TiPtSi(110) surface [F4̄3m], t_film = 8.3 Å by HSEsol → calculated smallest valence-to-conduction band gap at the same k-point 0.536 eV
TiZnTe₄ [P2/m], neutral zinc vacancy, supercell size: 24 atoms by GGA-PBEsol → electronic density of states near the Fermi level (within about 0.4 eV) 0.541 states/eV per atom
SiO₂ [C2], substitutional arsenic impurity at the oxygen site (site 3 of 5), 1 of 16 replaced by PBE0 → calculated E_gap (HOMO-LUMO) 3.230 eV, net magnetic moment of the simulation cell (spin only) 1 μB, maximum spin magnetic moment on a single atom 0.413 μB
orthorhombic GeSe, isolated sheet, 4 monolayers by rev-vdW-DF2 → VBM depth below vacuum 4.73 eV [experiment: GeSe (orthorhombic layered, Pnma): ionisation energy 5.48 eV (XPS)]
Ag₂InGaSe₄ [C2], neutral gallium vacancy, biaxially strained by +2.4% in the (110) plane, supercell of 32 atoms, pure-element chemical potentials by MACE-MPA-0 (machine-learned potential) → formation energy 3.06 eV
AuCuAl2 [P21/m], (100) surface, 18.6 Å film by GGA-PBEsol → average distance from each atom to its closest neighbor 2.506 Å, vertical distance between the film's topmost and bottommost nuclei 17.04 Å, minimum nearest-neighbour distance 2.437 Å
Ti₃CN₂(101̄0) surface [P3̄m1], t_film = 10.5 Å by GGA-PBE → surface formation energy 2.96 J/m2
Mg5S4Se [I-4m2], P substituting for S (site 2 of 2), 25% P by r2SCAN meta-GGA (remark: doubtful) → net magnetic moment of the simulation cell (spin only) 0.333 μB, maximum spin magnetic moment on a single atom 0.144 μB
Sc2InN3 [Immm], (001) surface, 19.2 Å film by GGA-PBE → VBM depth below vacuum 3.67 eV
InSbTe₃ [C2/m], isolated sheet, 2 monolayers by DFT-LDA (remark: doubtful) → electronic density of states near the Fermi level (within about 0.2 eV) 0.150 states/eV per atom
CdCl₂ [R3̄m], isolated sheet, 4 monolayers by HSE06@PBE → calculated bandgap energy 4.92 eV [experiment: bulk CdCl2 (R-3m): band gap 6.4 eV (single crystal, near-normal-incidence reflectance)]
YSc₂InN₄(100) surface [I4̄m2], t_film = 4.6 Å by GGA-PBEsol → calculated smallest valence-to-conduction band gap at the same k-point 0.985 eV
InAl₂Ga₃N₆ [Pm] by PET-MAD-S 1.6 (machine-learned potential) → ΔE_f -0.86 eV atom⁻¹
Si₃CGe₂ [P3m1], neutral carbon self-interstitial, supercell size: 24 atoms by GGA-PBEsol → electronic density of states near the Fermi level (within about 0.4 eV) 0.227 states/eV per atom
Cd₂SSe(100) surface [Pmn2₁], t_film = 6.3 Å by HSE06@PBE → CBM depth below vacuum 3.69 eV
PbCdTe₂ [R3̄m], substitutional aluminum impurity at the lead site, 25% Al-doped by r2SCAN meta-GGA → electronic density of states near the Fermi level (within about 0.4 eV) 0.159 states/eV per atom
Sn4Se3STe4, sheet by PBE+D3(BJ) → ΔE_f -0.10 eV atom⁻¹
Na₂MgSn [P6₃/mmc] by SCAN (remark: doubtful: so small a gap may close between the k-points) → calculated bandgap energy 0.08 eV
Cu₂SSe [P3m1] by GGA-PBE → unit cell dimension a 3.888 Å, length of lattice vector c 17.12 Å
FeB, (001)-oriented slab, ca. 7 Å thick, outermost boron exchanged for gallium by DFT-LDA → total magnetic moment per atom 0.55 μ_B/atom
YSc4Al2N7 [Cm] by GGA-PBEsol → ΔE_f -1.73 eV atom⁻¹
Ge₇Si₃ [R3m], neutral germanium on the silicon site (site 3 of 3), supercell size: 40 atoms by GGA-PBE → avg. 1NN radial relaxation around the defect (+ outward, − inward) 0.039 Å, maximum change in position of a host atom 0.047 Å
RbSnCl₃ [P2₁/m] by GGA-PBEsol → largest normal-mode wavenumber at the simulation cell's Brillouin-zone center 273.0 1/cm
Ni₂InSb(100) surface [Pmn2₁], t_film = 7.6 Å by GGA-PBEsol → WF 4.54 eV